DFT results

Crystal	Symmetry	Case	Theory	Remark	Bulk modulus K [GPa]	experiment
Bi2MnTe4	R-3m	-	r2SCAN meta-GGA	-	23	-
Cr3Si-type V$_{3}$Ge	-	-	revTPSS	-	203	bulk modulus 169.2 GPa (298 K, adiabatic)
pyrite-type nickel disulphide	-	-	B3LYP	-	77	bulk modulus 109 GPa (vaesite, linear P-V fit to 4 GPa, static compression)
cubic SrF2	Fm-3m	-	RPBE	-	55	bulk modulus 70 GPa (cubic, 293 K, polycrystal average from single-crystal data)
PdCrO$_{2}$ delafossite	-	-	MS2, Reuss's bound, as under hydrostatic pressure	-	177	-
Pb	Fm-3m	-	AM05	-	45	bulk modulus 46 GPa (fcc, 298 K)
Ba2YCu3O7	Pmmm	-	vdW-DF3-opt2	-	125	bulk modulus 72.5 GPa (200 K, bulk YBCO with microcracks)
zinc-blende ZnSe	F-43m	-	r²SCANh	-	66	bulk modulus 62.4 GPa
marcasite-type FeSe2	Pnnm	-	B3LYP	-	90	bulk modulus 114.1 GPa (marcasite-type orthorhombic, single crystal, 300 K, single-crystal X-ray microdiffraction in diamond anvil cell)
PbBrF	P4/nmm	-	r²SCAN0	-	39	-
orthorhombic beryllium silicon nitride	Pna2$_{1}$, No. 33	single point on the r2SCAN geometry	AFQMC, under hydrostatic pressure	in a supercell of 16 atoms, carried to the infinite crystal by the RPA	233	-
GdFe3(BO3)4	R32	-	revPBE+D3, Reuss's bound, as under hydrostatic pressure	D3 may have made this false	148	-
scheelite-type barium molybdate(VI)	I4$_{1}$/a, No. 88	-	vdW-DF3-opt2, under hydrostatic pressure	-	64	bulk modulus 56 GPa (scheelite, high-pressure synchrotron powder X-ray diffraction)
Pb5Ge3O11	P3	-	r²SCANh	-	37	bulk modulus 39.44 GPa (trigonal, single crystal, 298 K, Hill average of single-crystal constants, adiabatic, resonance)
lead(II) chromate	P2$_{1}$/c, No. 14	-	PBE+U, Reuss's bound, as under hydrostatic pressure	-	27	bulk modulus 57 GPa (powder, 295 K, X-ray diffraction in a diamond cell)
V$_{2}$GeC	P6$_{3}$/mmc, No. 194	-	vdW-DF2	-	143	bulk modulus 165 GPa (MAX phase)
calcium metagermanate perovskite	Pnma, No. 62	-	revPBE	-	154	bulk modulus 198 GPa (orthorhombic GdFeO3-type perovskite, ceramic, ultrasonic measurement)
B2 MgAg	Pm$\bar{3}$m, No. 221	-	HSE06 hybrid DFT	-	64	bulk modulus 65.5 GPa (beta', single crystal, 300 K, from single-crystal elastic constants)
perovskite potassium trifluoromagnesate	-	-	MS2	-	77	bulk modulus 75.11 GPa (perovskite, single crystal, 293 K, adiabatic, ultrasonic pulse)
rock-salt rubidium bromide	-	-	optB86b-vdW	-	15	bulk modulus 13 GPa (polycrystal, 298 K)
perovskite potassium trifluoronickelate	-	-	r2SCAN meta-GGA	-	86	bulk modulus 85.07 GPa (cubic perovskite, 298 K, adiabatic, from single-crystal elastic constants, ultrasonic pulse)
kagome CsTi$_{3}$Bi$_{5}$	-	-	vdW-DF-cx, Reuss's bound, as under hydrostatic pressure	-	24	-
ZnSO$_{4}$·7H$_{2}$O	P2$_{1}$2$_{1}$2$_{1}$, No. 19	-	RPBE, Reuss's bound, as under hydrostatic pressure	-	14	-
Ba	Im-3m	-	r²SCAN, Reuss's bound at 300 K	-	8	bulk modulus 10.3 GPa (300 K)